First-principles data

| Crystal | Space group | System | Theory | Remark | Result | experimental value |
|---|---|---|---|---|---|---|
| ε-MoO3 | - | -1.5% biaxial strain in the (001) plane | LDA | - | E(ε) − E(0) 5.651 meV/atom; avg. in-plane stress (+ = tension) -5.032 GPa | - |
| hexagonal PdNi5 | P-62m | - | PBEsol | - | magnetic moment per atom 0.60 μB per atom | - |
| tetragonal CdY2GaO | P4/mmm | - | HISS | - | computed Eg 0.00 eV | - |
| hexagonal Ti2SnN | P63/mmc | - | PET-MAD-S 1.6 (machine-learned potential) | without LO-TO splitting | maximum zone-center phonon frequency (no LO-TO splitting) 508 1/cm | - |
| tetragonal Fe5Pt3 | I-4m2 | at 3 GPa | r2SCAN | - | computed Eg 0.00 eV | - |
| orthorhombic ordered SrSn0.75Si0.25 | Pmm2 | -3% uniaxial strain along [001] | r2SCAN | - | cell parameter a 4.461 Å; cell length b 5.064 Å; lattice constant c 11.54 Å; calculated density 4.680 g/cm3; mean nearest-neighbour distance 3.085 Å; minimum distance from Si to its nearest neighbors 2.776 Å | - |
| Hf2PtS4Te2 | P3m1 | - | rev-vdW-DF2 | - | volume per atom 23.5 Å³ per atom | - |
| Rb2InAuH6 | I4/mmm | - | PBEsol | - | DOS near EF (about ±0.2 eV) 0.135 states/eV per atom | - |
| tetragonal BaPbIrGe2 | I4mm | - | vdW-DF2 | - | ΔEf -0.39 eV per atom | - |
| Cu2SnSTe2 | P3m1 | - | r2SCAN-L | - | volume per atom 21.6 Å³ per atom | - |
| tetragonal Ti10Mn8FeCu | I4/mmm | - | PBEsol | - | ΔEf -0.29 eV per atom | - |
| monoclinic C4H6N2Se3 | P21/c | - | PET-MAD-S 1.6+D3(BJ) (machine-learned potential) | - | volume per atom 13.3 Å³ per atom | - |
| monoclinic ordered In4BiAs0.5P1.5 | Pm | - | HSE06 | - | ΔEf -0.04 eV per atom | - |
| trigonal Ba2NiPtSe6 | P-3m1 | - | PBEsol+DMFT | - | max. long-lived d moment (PM state) 0.119 Bohr magnetons; largest instantaneous d-shell magnetic moment 1.089 Bohr magnetons; quasi-particle mass in units of the bare band mass 1.085 | - |
| hexagonal TaSe2 | P-6m2 | +4.5% biaxial strain in the (0001) plane | r2SCAN+D3(BJ) | - | volume per atom 23.6 Å³ per atom | unstrained TaSe2 (P63/mmc): volume = 21.58 Å³/atom (diffraction) |
| orthorhombic ordered Cs2AuP0.5As0.5 | Amm2 | - | r2SCAN | - | ΔEf -0.60 eV per atom | - |
| hexagonal Tb3Eu2BSi3 | P63/mcm | - | PBE+U | - | ΔEf -0.34 eV per atom | - |
| trigonal ordered Mg0.25Cd0.75S0.25Se0.75 | P3m1 | -1.5% biaxial strain in the (0001) plane | r2SCAN+rVV10 | - | directional harmonic mean hole mass ⟨1/mh*⟩⁻¹ 0.367 mₑ; E(ε) − E(0) 3.567 meV/atom; avg. in-plane stress (+ = tension) -1.327 GPa | - |
| tetragonal Fe3Mn2 | I4/mmm | - | MEAM (force field) | - | G_Hill 69.70 GPa; aggregate Young's modulus Y (VRH) 182.0 GPa; elastic constant C11 210.4 GPa; elastic constant C12 130.7 GPa; elastic constant C13 126.5 GPa; elastic constant C33 217.7 GPa | - |
| NiGe | C2/m | - | r2SCAN | - | volume per atom 13.3 Å³ per atom | NiGe (Pnma): volume = 13.40 Å³/atom (diffraction) |
| monoclinic ZrTi2V6 | C2/m | - | PBEsol | - | DOS near EF (about ±0.2 eV) 1.591 states/eV per atom | - |
| orthorhombic Li6TaBiO8 | Fmm2 | -2% uniaxial strain along [010] | PBEsol | doubtful | directional harmonic mean hole mass ⟨1/mh*⟩⁻¹ 2.496 mₑ | - |
| chalcopyrite CuGaTe2 | - | +1% uniaxial strain along [110] | r2SCAN | - | volume per atom 27.5 Å³ per atom | - |
| WNi8 | I4/mmm | -1.2% uniaxial strain along [100] | r2SCAN | - | DOS near EF (about ±0.2 eV) 1.180 states/eV per atom; E(ε) − E(0) 1.365 meV/atom; σ (uniaxial, tension positive) -3.549 GPa | - |